| formula | symmetry | system | functional | result | experimental value |
|---|---|---|---|---|---|
| InGaN2 | P3m1 | neutral In-on-Ga antisite, 36-atom cell | HSE06@PBE | calculated widest gap in the density of states around EF 1.346 eV; calculated energy of the lowest unoccupied state relative to the highest occupied state 1.346 eV | In0.5Ga0.5N (alloy, wurtzite, P63mc): band gap 1.75 eV (film, 295 K, optical absorption) |
| rock-salt MgS | Fm-3m | P substituting for S, 1 in 27 | DFT-r2SCAN | calculated widest gap in the density of states around EF 2.769 eV; calculated energy of the lowest unoccupied state relative to the highest occupied state 0.000 eV | - |
| In₂Ga₂SSe₃ | P3m1, no. 156 | - | DFT-HSE06 | calculated widest gap in the density of states around EF 1.444 eV; calculated energy of the lowest unoccupied state relative to the highest occupied state 1.444 eV | - |
| ordered AlP₀.₅As₀.₅ | R3m, no. 160 | neutral Al vacancy (V_Al) (next to 1 As and 3 P), 28-atom cell | HSE06+D3(BJ) | calculated widest gap in the density of states around EF 1.316 eV; calculated energy of the lowest unoccupied state relative to the highest occupied state 0.534 eV; net μ_spin per cell 2.999 μB; largest local spin magnetic moment μ_spin 0.294 μB | - |